Simulation summary

r2SCAN meta-GGA predicts that Mn$_{2}$SbAs [P$\bar{6}$m2, no. 187] has a volume of 19.6 Å³/atom.
r2SCAN+rVV10 predicts that Cs6Au3ClF2 [C2/m] has a volume of 35.9 Å³/atom.
r2SCAN+rVV10 gives SnCl$_{4}$·5H$_{2}$O [C2/c, no. 15] a volume of 12.2 Å³/atom. In the lab, SnCl4·5H2O (C2/c) shows a volume of 12.80 Å³/atom (diffraction).
r2SCAN meta-GGA predicts that Zr$_{2}$NiRu [P4/mmm, no. 123] has a volume of 16.9 Å³/atom.
r2SCAN meta-GGA gives Sc$_{4}$MgHf [P4/mmm, no. 123] a volume of 24.0 Å³/atom.
r2SCAN meta-GGA gives Sc5ZrNi4 [P4/mmm] a volume of 17.2 Å³/atom.
r2SCAN+rVV10 gives LiGaHfCl6 [P-31c] a volume of 25.4 Å³/atom.
r2SCAN+rVV10 predicts that Ti$_{2}$VTe$_{4}$ [C2/m, no. 12] has a volume of 24.5 Å³/atom.
r2SCAN meta-GGA gives LiNb3O8 [Cm] a volume of 13.3 Å³/atom. In the lab, LiNb3O8 (P21/c) shows a volume of 11.39 Å³/atom (diffraction).
r2SCAN meta-GGA predicts that Ca$_{4}$SiP [I4$_{1}$/amd, no. 141] has a volume of 28.3 Å³/atom.
r2SCAN meta-GGA gives Pd$_{3}$AuSb [C2/c, no. 15] a volume of 16.7 Å³/atom.
r2SCAN meta-GGA gives Ti$_{5}$AuGa$_{4}$ [P4/mmm, no. 123] a volume of 15.7 Å³/atom.